Computed values

Compound, Symmetry, Case, Theory, Remark, Result, experimental value
CuInSn₂, P-6m2, -, DFT (PBEsol), doubtful, mean Fermi velocity ⟨vF⟩ 10.62 10⁵ m/s, -
AlP, F-43m, on the lattice of AlAs, HSE06@PBE, -, calculated energy gap 2.5 eV, unstrained AlP (F-43m): band gap = 2.42 eV (298 K)
AlTi, P-6m2, -, DFT (PBE), -, mean atomic volume 17 A^3/atom, -
cristobalite-type BO₄P, I-4, +1% biaxial strain in the (100) plane, PBEsol+D3, -, "strain energy Es 1.363 meV/atom; average in-plane normal stress (+ tensile, − compressive) 2.209 GPa", -
N₂NaSb, R-3m, -, DFT (PBE), -, electron effective mass m* 0.19 m₀, -
VSe, P63/mmc, -, DFT (PBEsol), not the ground state, intraband plasma frequency ωp (E ∥ c) 4.962 eV; mean ρ0 × λ over crystal directions 12.58 10⁻¹⁶ Ω m²; in-plane ρ0 × λ (⊥ c) 20.65 10⁻¹⁶ Ω m²; ρλ along the c-axis 7.060 10⁻¹⁶ Ω m², -
AlBN2, R3m, -, PBEsol on HSE06 bands with spin–orbit coupling, -, "electron mobility (directional average, 300 K) 268.1 cm² V⁻¹ s⁻¹; 300 K electron mobility parallel to the basal plane 219.1 cm² V⁻¹ s⁻¹; μe along c at 300 K 366.1 cm² V⁻¹ s⁻¹; μn (∥ strain plane, avg., 300 K) 219.1 cm² V⁻¹ s⁻¹; electron drift mobility at 300 K, perpendicular to the strain plane 366.1 cm² V⁻¹ s⁻¹; μh (300 K, directional average) 38.45 cm² V⁻¹ s⁻¹", -
L10 CuNi, -, -, DFT (PBE), -, mean atomic volume 11 A^3/atom, -
KScTe2, R-3m, -, PET-MAD-S 1.6 (machine-learned potential), -, formation energy -1.5 eV atom⁻¹, -
YRh3Ga, Pm-3m, -, MS2, -, electronic density of states near the Fermi level (within about 0.2 eV) 0.926 states/eV per atom, -
CaSb₂Zn₂, P-3m1, -, r2SCAN meta-GGA, doubtful: the gap is so narrow that the bands may be crossed or inverted, calculated energy gap 0.1 eV, "band gap = 0.26 eV (polycrystal, thermal gap from the Seebeck maximum)"
GeHf₂, I4/mcm, -, SevenNet-l3i5 (machine-learned potential), -, mean atomic volume 19 A^3/atom, -
AlGaN₂, P3m1, "+2.4% biaxial strain in the (0001) plane, other dimensions held", DFT (PBEsol), -, electron effective mass m* 0.21 m₀, -
Be, P6₃/mmc, at 5 GPa, DFT (PBEsol), -, electronic density of states near the Fermi level (within about 0.2 eV) 0.058 states/eV per atom; directionally averaged bare plasma frequency 5.748 eV; ωp (basal plane) 6.165 eV; intraband plasma frequency ωp (E ∥ c) 4.806 eV; mean ρ0 × λ over crystal directions 18.97 10⁻¹⁶ Ω m²; in-plane ρ0 × λ (⊥ c) 16.85 10⁻¹⁶ Ω m², -
AlLi₂Ti, Fm-3m, -, DFT (PBEsol), -, lowest q = 0 optical phonon frequency ν_opt (minus sign if imaginary) 239.9 cm-1; electron-phonon mass enhancement parameter λ 0.411; mean free path of electrons at 300 K 3.418 nm, -
As₂CaMo₂, I4/mmm, -, vdW-DF, -, mean atomic volume 21 A^3/atom, -